When MgSiAs2 (Pna21) is calculated with DD-r²SCANH, the theoretical energy gap is 2.34 eV. Experiment gives MgSiAs2 (I-42d) a band gap of 1.83 eV.
When SnGe6Si (I-4) (+3% biaxial strain in the (001) plane) is calculated with DFT-r2SCAN, the softest optical mode frequency at q = 0 (negative if unstable) is 79.62 cm^-1.
When Ta2Mo (P-3m1) is calculated with EAM (force field), the Hill shear modulus is 79.69 GPa, the Hill Young's modulus E_H is 212.0 GPa, the stiffness matrix element C11 is 323.9 GPa, the stiffness matrix element C12 is 156.7 GPa, the stiffness matrix element C13 is 144.2 GPa and the stiffness matrix element C33 is 336.5 GPa.
When NaLi2AsBr6 (R-3) is calculated with GAM, the ε_∞ (isotropic average) is 4.009, the long-wavelength index of refraction (isotropic average) is 2.002 and the extraordinary minus ordinary refractive index is -0.207.
We ran DFT-r2SCAN on Ni₅V (P4/mmm, tetragonal) and found that its softest optical mode frequency at q = 0 (negative if unstable) is 111.6 cm^-1.
When Se₄Te₂TiW₂ (P3m1, trigonal) is calculated with DFT-HSE06, the theoretical energy gap is 0.00 eV.
We ran DFT-r2SCAN on HgS₂Sn (P3m1, trigonal) and found that its softest optical mode frequency at q = 0 (negative if unstable) is 14.13 cm^-1.
We ran DFT-HSE06 on InGa2Al3N6 (P3m1) and found that its theoretical energy gap is 2.61 eV.
We ran PBE0-1/3 on Cu₂S₃Si (Cmc2₁, orthorhombic) (remark: without LO-TO splitting) and found that its maximum zone-center phonon frequency (no LO-TO splitting) is 587 cm^-1.
We ran DFT-PBEsol on ordered Sc₀.₂In₀.₈N (I4̄m2, tetragonal) and found that its theoretical smallest valence-to-conduction band gap at the same k-point is 0.333 eV.
When La2Al2SeS3 (Pm) is calculated with DFT-PBEsol, the bulk modulus B_0 is 69 GPa.
When BiO₃Sc (Cc, monoclinic) (+3% biaxial strain in the (100) plane) is calculated with DFT-PBEsol, the V/N is 14.1 Å3/atom. In experiments on unstrained BiO3Sc (C2), the volume is 13.73 Å³/atom (diffraction).
When C₂CoY (Amm2, orthorhombic) is calculated with DFT-r2SCAN, the heat of formation is -0.46 eV per atom.
When GaNiZn (P4₂/mmc, tetragonal) is calculated with TM, the density of states N(E) averaged over approximately E_F ± 0.2 eV is 0.387 states/eV per atom.
We ran DFT-r2SCAN on Br₂Pt (P2₁/c, monoclinic) and found that its heat of formation is -0.43 eV per atom. When Br2Pt (phase not stated) is measured, the formation enthalpy is -82 kJ/mol (298 K).
When AsAu₂InTe₄ (P1, triclinic) is calculated with DFT-PBEsol (remark: doubtful: the gap is so narrow that the bands may be inverted), the effective mass of electrons is 0.23 m₀.
We ran r²SCAN+D3(BJ)-ATM on Cd₂SSe₄TeZn₄ (P1, triclinic) and found that its effective mass of electrons is 0.13 m₀.
We ran MACE-MPA-0 (machine-learned potential) on cubic O₃Re (+1% uniaxial strain along [111]) and found that its energy relative to the unstrained structure is 0.705 meV per atom and its uniaxial stress (tension positive) is 1.678 GPa.
When CsNa₂S₄Ta (I4̄2m, tetragonal) is calculated with DFT-r2SCAN, the V/N is 29.6 Å3/atom.
We ran PET-OMat-S (machine-learned potential) on NiV₄ (C2/m, monoclinic) (-3% biaxial strain in the (001) plane) and found that its energy relative to the unstrained structure is 14.41 meV per atom and its mean in-plane stress σ_∥ (positive = tensile) is -5.993 GPa.
We ran r²SCAN+rVV10 on IrRh₃ (Pm3̄m, cubic) and found that its density of states N(E) averaged over approximately E_F ± 0.2 eV is 1.195 states/eV per atom, its mean carrier speed at the Fermi energy is 5.172 10⁵ m/s, its free-carrier plasma energy averaged over all directions is 9.671 eV and its direction-averaged ρλ is 3.587 10⁻¹⁶ Ω m².
We ran DFT-PBEsol on AgTlSnCl6 (P312) and found that its V/N is 29.6 Å3/atom.
We ran DFT-r2SCAN on Al₄BSb₅ (R3m, rhombohedral) (remark: without LO-TO splitting) and found that its maximum zone-center phonon frequency (no LO-TO splitting) is 542 cm^-1.
When AsBi₄GaIn₄ (R3m, rhombohedral) is calculated with PET-OMat-S (machine-learned potential), the stiffness matrix element C44 is 12.53 GPa, the Poisson's ratio (Voigt–Reuss–Hill average) is 0.313, the longitudinal acoustic velocity (polycrystalline average) is 2.837 km s⁻¹, the polycrystalline shear wave velocity is 1.481 km s⁻¹ and the θ_D from the mean sound velocity is 148.2 K.
We ran DFT-r2SCAN on Cu₄Pt (I4/m, tetragonal) and found that its V/N is 12.3 Å3/atom.
We ran DFT-r2SCAN on La₂Ru₂Zn (Immm, orthorhombic) (remark: without LO-TO splitting) and found that its maximum zone-center phonon frequency (no LO-TO splitting) is 211 cm^-1.
We ran DFT-HSE06 on zircon-type HfO₄Si (-2% biaxial strain in the (110) plane) and found that its theoretical energy gap is 7.25 eV. Measurements on unstrained HfO4Si (amorphous) find a band gap of 6.0 eV.
We ran DFT-HSE06 on BaMgZn2 (Amm2) and found that its bulk modulus B_0 is 25 GPa.
When Cu₂Nb₆NiPt₃ (C2/m, monoclinic) is calculated with r²SCAN+rVV10, the heat of formation is -0.37 eV per atom.
We ran MACE-MPA-0 (machine-learned potential) on Co₆Ga₃NbTi₂ (Immm, orthorhombic) and found that its V/N is 12.6 Å3/atom.
When AlAs₂Ga₂P (I4̄m2, tetragonal) (+1.6% biaxial strain in the (001) plane, other dimensions held) is calculated with DFT-r2SCAN, the average nearest-neighbour interatomic distance is 2.440 Å, the shortest As–neighbor distance in the first coordination shell is 2.466 Å and the largest As–ligand distance in the first coordination shell is 2.471 Å.
When Ga₄In₂S₃Se₂Te (Cm, monoclinic) is calculated with rev-vdW-DF2, the effective mass of electrons is 0.25 m₀.